According to r²SCAN+U, orthorhombic Fe1 O5 Ru1 Sc1 (space group Pmc2_1, orthorhombic) has a density ρ of 5.37 g cm⁻³ and a signed distance to the hull of all other phases (positive above) of 114 meV/atom.

At the r²SCAN+U level, orthorhombic Ba2 Bi1 Ga1 O5 (space group Pbcm, orthorhombic) shows a density ρ of 7.21 g cm⁻³.

At the r²SCAN level, SrCaO2 (space group P-3m1) (no spin) shows a cell volume per atom of 15.4 A^3/atom.

At the r²SCAN level, tetragonal Fe1 In1 O6 Re1 (space group P-42_1m, tetragonal) shows a net magnetization of 0.00 Bohr magnetons per atom.

According to r²SCAN, rhombohedral Co8 Fe7 Sn1 (space group R-3m, rhombohedral) has a calculated band gap of 0.00 eV.

According to r²SCAN, with a core hole, trigonal Mo8 N12 Ni3 (space group P-31m, trigonal) (element: Mo) has a mean Mo 3d5/2 core-level binding energy from core-hole calculations of 228.98 eV and a largest Mo 3d5/2 core-level shift between any two sites of 0.73 eV.

At the r²SCAN level, rhombohedral Cr1 Pt2 Te2 (space group R3m, rhombohedral) shows a cell volume per atom of 24.1 A^3/atom.

At the r²SCAN+rVV10 level, monoclinic O5 Sn3 Ti1 (space group P2_1/c, monoclinic) shows a calculated band gap of 0.93 eV.

According to r²SCAN, monoclinic Cd4 Lu1 Mn2 S18 Sc2 Tl3 Zn6 (space group P2/m, monoclinic) has a net magnetization of 0.00 Bohr magnetons per atom.

According to r²SCAN, MgFeGe (space group P4/nmm) has a net magnetization of 0.84 Bohr magnetons per atom.

According to r²SCAN+U, Ac4NiMn3O12 (space group R-3) has a largest atom-resolved magnetic moment of 3.79 Bohr magnetons, a magnetization of 0.61 T and an energy by which FM order is favored over the best competing order of 26 meV per magnetic atom.

According to r²SCAN+rVV10, monoclinic O6 Sb2 Ti1 Zn1 (space group P2_1/c, monoclinic) has a cell volume per atom of 16.5 A^3/atom.

At the r²SCAN+rVV10 level, monoclinic P2 Pt1 S1 Y2 (space group C2/m, monoclinic) shows a density ρ of 5.55 g cm⁻³, a signed distance to the hull of all other phases (positive above) of 251 meV/atom, an E_coh per atom of 5.65 eV/atom and a total density of states (TDOS) at EF of 0.20 per eV per atom.

At the r²SCAN level, hexagonal C1 Co1 Mg1 (space group P6_3/mmc, hexagonal) shows a density ρ of 4.61 g cm⁻³, a signed distance to the hull of all other phases (positive above) of 301 meV/atom, an E_coh per atom of 4.38 eV/atom and a total density of states (TDOS) at EF of 0.53 per eV per atom.

At the r²SCAN level, trigonal N4 Ta2 Ti3 (space group P-3m1, trigonal) shows a cell volume per atom of 10.8 A^3/atom.

In experiments on VMn (Pm-3m), the volume is 12.19 Å³/atom (diffraction). According to r²SCAN, B2 VMn has a cell volume per atom of 13.2 A^3/atom.

According to r²SCAN+rVV10, chalcopyrite BeSnN2 has an enthalpy of formation of -0.50 eV/atom.

According to r²SCAN, monoclinic Ag1 Ga2 O6 Zr1 (space group P2_1/c, monoclinic) has a calculated band gap of 0.00 eV.

According to PET-MAD, harmonic, on a structure that the potential relaxed and DFT didn't, monoclinic Bi5 Ga2 Ge3 (space group Pm, monoclinic) has a MLIP-predicted lowest ω_opt(Γ) (< 0 if imaginary) of -28 cm-1, a MLIP highest zone-center phonon frequency without the non-analytical correction of 288 cm-1, a lowest phonon frequency at cell-doubling wavevectors from a machine-learning potential (negative if imaginary) of -28 cm-1, a largest imaginary phonon frequency from a machine-learning potential (given as negative, 0 if none) of -28 cm-1 and a maximum phonon frequency (machine-learning potential) of 288 cm-1.

According to HSE06, Be3Al2B3P3O18 (space group P-62c) has a net magnetization of 0.00 Bohr magnetons per atom.

According to r²SCAN, tetragonal Cu2 O4 Th1 (space group I4_1/a, tetragonal) has a compression modulus of 179 GPa.

According to r²SCAN, orthorhombic Al1 Ge2 Mn1 (space group Cmcm, orthorhombic) has a cell volume per atom of 15.2 A^3/atom.

At the r²SCAN+U level, Mn3F8 (space group P-1) shows a net magnetization of 1.18 Bohr magnetons per atom.

At the r²SCAN+rVV10 level, the (100) surface plane of monoclinic Hg1 Mn2 Sn1 (space group C2/m, monoclinic) shows a surface energy per unit area of 0.92 J m⁻².